compound	space group	system	functional	remark	result	experimental value
monoclinic CdN6	C2, #5	ε_[100] = +1.2%, uniaxial	r2SCAN+SOC	-	energy relative to the unstrained cell 0.171 meV/atom; uniaxial stress, positive in tension 0.344 GPa	-
tetragonal Ca3SrS4	P4/mmm, #123	-	PET-OMat-S (machine-learned potential)	-	shear modulus (Hill average) 36.85 GPa; Young's modulus (Hill average) 90.28 GPa; elastic constant C11 101.4 GPa; elastic constant C12 39.54 GPa; elastic constant C13 22.92 GPa; elastic constant C33 119.0 GPa	-
monoclinic Ga3AlSbAs3	Pm, #6	-	r²SCAN	-	volume 24 Å³ per atom	-
Ga3AlPN3	Pm	+1.6% uniaxial strain along [100]	HISS	-	calculated smallest direct gap 1.271 eV; energy relative to the unstrained cell 3.282 meV/atom; uniaxial stress, positive in tension 5.128 GPa	-
cubic Zn7V	Fm-3m, #225	-	GGA-PBEsol	-	Poisson's ratio (Hill average) 0.333; longitudinal speed of sound in a polycrystal 4.638 km/s; transverse speed of sound in a polycrystal 2.319 km/s; elastic Debye temperature 323.4 K	-
cinnabar-type HgSe	-	-	GGA-PBEsol	-	calculated band gap 0.6 eV	HgSe (F-43m): band gap 0.0 eV (zero-gap material)
NbCuZn2	P4/mmm	-	r2SCAN+SOC	-	density of states within about 0.2 eV of the Fermi level 0.371 states/eV per atom; mean Fermi velocity 6.664 10⁵ m/s	-
orthorhombic NbHfCo4Si4	Cmmm, #65	ε_[100] = +2.4%, uniaxial	r²SCAN	-	lattice constant a 5.286 Å; lattice constant b 9.545 Å; lattice constant c 5.148 Å; density 7.921 g/cm³; mean distance to the nearest neighbour 2.336 Å; shortest distance from Si to its first shell of neighbours 2.213 Å	-
HfTiO4	I41md	+1.2% uniaxial strain along [001]	HSE	-	volume 11 Å³ per atom	-
Al4S4TeSe	Cm	-4.5% biaxial strain in the (100) plane, other dimensions held	HSE06+D3(BJ)	without LO-TO splitting	highest zone-center phonon 561 cm⁻¹	-
cubic WGe	P213, #198	-	SevenNet-l3i5 (machine-learned potential)	-	lowest optical phonon at the zone centre (negative if imaginary) 49.84 cm⁻¹	-
tetragonal Ni4Mn3Co	P4/mmm, #123	-	WC	not the ground state	magnetic moment 1.0 μB per atom	-
tetragonal Hg2SSe	I-42d, #122	-	PET-OMat-S (machine-learned potential)	without LO-TO splitting	highest zone-center phonon 237 cm⁻¹	-
tetragonal Sn2Mo2LaC	P4/mmm, #123	-	HSE	-	elastic constant C33 220.9 GPa; elastic constant C44 77.99 GPa; Poisson's ratio (Hill average) 0.254; longitudinal speed of sound in a polycrystal 5.621 km/s; transverse speed of sound in a polycrystal 3.226 km/s; elastic Debye temperature 398.9 K	-
tetragonal MnCu2SiSe4	I-42m, #121	biaxial ε∥ = -0.8%, (001) plane	HSE	-	calculated band gap 1.9 eV	-
tetragonal BeCs2O2	I4/mmm, #139	-	r²SCAN	-	volume 24 Å³ per atom	-
monoclinic SnGe2Se6	C2/c, #15	-	HSE	-	calculated smallest direct gap 2.148 eV	-
tetragonal GaRu2YSi	I4mm, #107	-	r²SCAN	-	phonon-limited resistivity at 300 K 43 μΩ cm	-
tetragonal MgCs2H4	I4/mmm, #139	ε_[100] = -0.8%, uniaxial	HSE	-	calculated smallest direct gap 4.264 eV; energy relative to the unstrained cell 0.127 meV/atom; uniaxial stress, positive in tension -0.257 GPa	-
CdGa4Sb4Te	R3m	on the lattice of CdGa4Bi4Te	PET-OMat-S+D3(BJ) (machine-learned potential)	-	lowest optical phonon at the zone centre (negative if imaginary) 27.34 cm⁻¹	-
B2 ZrRu	-	-	HSE	-	volume 17 Å³ per atom	volume 17.21 Å³/atom (diffraction)
trigonal RhIrBaO6	P312, #149	ε_[0001] = -1%, uniaxial	r²SCAN	without LO-TO splitting	highest zone-center phonon 698 cm⁻¹	-
HPbSeCl	C2/m	-	r2SCAN+rVV10	-	electron effective mass 0.68 electron masses	-
orthorhombic In2PdBa	Cmcm, #63	-	HSE	-	calculated band gap 0.0 eV	-
hexagonal AlCuNiTi	P-6m2, #187	-	optB88-vdW	-	formation energy -0.4 eV per atom	-
tetragonal AlMoNbTi	P4mm, #99	+3.6% shear, axes [001] and [110]	SevenNet-0 (machine-learned potential)	-	lowest optical phonon at the zone centre (negative if imaginary) 119.9 cm⁻¹	-
orthorhombic SiS2	-	uniaxially strained by -1.5% along [100], zero transverse strain	PET-OMat-S+D3(BJ) (machine-learned potential)	-	energy relative to the unstrained cell 0.506 meV/atom; uniaxial stress, positive in tension -0.397 GPa	-
tetragonal RbClF	I4/mmm, #139	-	GGA-PBEsol	-	calculated band gap 3.0 eV	-
tetragonal SnInPt2	P4/mmm, #123	-	GGA-PBEsol	-	bulk modulus 152 GPa	-
monoclinic CdIrSr2	Cm, #8	-	HISS	-	density of states within about 0.4 eV of the Fermi level 0.525 states/eV per atom	-
trigonal La2CaTe3	P-3m1, #164	-	vdW-DF-C09	-	volume 32 Å³ per atom	-
tetragonal Ni2NbSi2	I4/mmm, #139	-	vdW-DF2	without LO-TO splitting	highest zone-center phonon 490 cm⁻¹	-